Simulation summary

DFT-PBEsol gives GaNb (#141) a formation enthalpy of -0.37 eV per atom.

DFT-r2SCAN gives Sn5Cd3Zn3GeAs12 (#1) a formation enthalpy of -0.21 eV per atom.

DFT-HSE06 gives BiCoZr3 (#11) (remark: doubtful: it includes the strain energy of another functional's geometry) a formation enthalpy of -0.28 eV per atom.

SevenNet-0+D3(BJ) (machine-learned potential) gives BaSi4O9 (P-6c2) a formation enthalpy of -2.95 eV per atom.

TM gives TiAgScS4 (#74) (remark: doubtful: it includes the strain energy of another functional's geometry) a formation enthalpy of -1.31 eV per atom.

DFT-PBEsol gives CaTaN2 (R-3m) a formation enthalpy of -1.39 eV per atom. Experimentally, it has a formation enthalpy of -643.7 kJ/mol (powder, high-temperature oxide melt drop solution calorimetry).

DFT-PBEsol gives Cd2HgZn5S8 (Cm) a formation enthalpy of -0.68 eV per atom.

rSCAN gives Al4CuAg3La2 (#115) (remark: doubtful: it includes the strain energy of another functional's geometry) a formation enthalpy of -0.38 eV per atom.

r²SCAN+SOC gives Ga4AlBN4BiSb (Cm) a formation enthalpy of -0.03 eV per atom.

DFT-r2SCAN predicts that Sn2ZnAu3Sc3 (#38) has a formation enthalpy of -0.71 eV per atom.

DFT-PBEsol predicts that ordered SrTa0.5Nb0.5NO2 (#79) has a formation enthalpy of -2.45 eV per atom.

OFR2 predicts that HfPd2Cu (Pmmn) (remark: doubtful: it includes the strain energy of another functional's geometry) has a formation enthalpy of -0.63 eV per atom.